Calculated properties

| Crystal | Symmetry | Case | Functional | Remark | Result | experiment |
|---|---|---|---|---|---|---|
| LaCoO3 | R-3c | +1% biaxial strain in the (0001) plane | PET-OMat-S (machine-learned potential) | - | cell volume per atom 11.7 Å^3/atom | unstrained LaCoO3 (Pm-3m): volume 11.15 Å³/atom (diffraction) |
| In5PAs3Sb | Imm2 | - | optB86b-vdW | doubtful: it includes the strain energy of another functional's geometry | ΔHf -0.14 eV/atom | - |
| KInS2 | Pna21 | biaxial ε∥ = -1%, (100) plane | HSE06 | - | computed band gap Eg 3.21 eV | - |
| Ta3Cr2Rh | P4/mmm | - | PBEsol | - | density of states within about 0.2 eV of the Fermi energy 0.685 states/eV per atom | - |
| C4H6O2S2 | P-1 | at 4.5 GPa | DD-r2SCANH | - | computed band gap Eg 4.85 eV | - |
| TiSn2NbS8 | P3m1 | - | HSE06+D3(BJ) | - | computed band gap Eg 0.00 eV | - |
| Ni3Pt4Cu | P4/mmm | under uniaxial strain of +1% in the [001] direction | r²SCAN | doubtful | atomic orbital magnetic moment (most magnetic element) 0.044 μB; strain energy per atom 0.638 meV per atom; longitudinal stress in uniaxial tension (+) or compression (−) 1.428 GPa | - |
| C4H5N3O2 | P1 | at 2 GPa | rVV10 | - | cell volume per atom 8.5 Å^3/atom | C4H5N3O2 (P1) at ambient pressure: volume 9.69 Å³/atom (105 K, diffraction) |